Simulation summary

At the SevenNet-0 (machine-learned potential) level, Ga₂Ni₄YLa (P6̄m2) (biaxially strained by +1.2% in the (0001) plane) shows a strain energy of 2.060 meV/atom and an average in-plane stress (tensile positive) of 1.542 GPa.
At the RS-DDH level, KCN (R3m) shows a calculated band gap E_g of 9.10 eV.
According to r2SCAN meta-GGA, In5N4P (R3m) (-1% uniaxial strain along [11-20]) has a unit-cell edge length a of 3.642 angstrom, a unit-cell parameter c of 45.56 angstrom, a density ρ of 6.340 g/cm^3, a nearest-neighbor distance averaged over all atoms of 2.197 angstrom, a shortest N nearest-neighbour distance of 2.145 angstrom and a longest N bond length in the first coordination shell of 2.211 angstrom.
According to r2SCAN meta-GGA, orthorhombic TaLaO₄ (-1.5% uniaxial strain parallel to [100]) (remark: doubtful) has an electron band mass of 1.24 m₀.
According to LDA (VWN), Al₃Co₂ (P3̄m1) (biaxially strained by +2% in the (112̄0) plane) has a calculated band gap E_g of 0.00 eV.
According to TPSS, V₃MgN (Pm3̄m) has a density of states within about 0.2 eV of the Fermi energy of 1.184 states/eV per atom, a spin polarization near the Fermi level of -5.25 % and a maximum spin magnetic moment on a single atom of 0.441 μ_B.
At the PBEsol+DMFT level, Ti6PtAl2 (P-62m) shows a calculated band gap E_g of 0.00 eV.
According to DFT-LDA, In₄NPAs₂ (P3m1) (under an applied pressure of 1 GPa) has a density of states within about 0.2 eV of the Fermi energy of 0.098 states/eV per atom.
According to r2SCAN meta-GGA, VTiGe₂Si₂ (F222) has a bulk elastic modulus of 148 GPa.
According to r2SCAN meta-GGA, VMgO₃ (Cmcm) (biaxially strained by +1.6% in the (100) plane) has a mean atomic volume of 14.2 Å³/atom. In experiments on unstrained VMgO3 (Cmmm), the volume is 13.88 Å³/atom (diffraction).
At the HISS level, Mo2Ag2NiAl3 (P4mm) (remark: doubtful) shows a mean atomic volume of 15.2 Å³/atom.
At the DFT (PBEsol) level, Bi₂O₂Se (I4/mmm) shows a density ρ of 9.632 g/cm^3, a nearest-neighbor distance averaged over all atoms of 2.504 angstrom, a unit-cell edge length a of 3.874 angstrom, a unit-cell parameter c of 12.15 angstrom and an average nearest-neighbor distance at the 20-coordinate Se site of 3.521 angstrom. As measured, it has a = 3.88, c = 12.16 Å (tetragonal layered).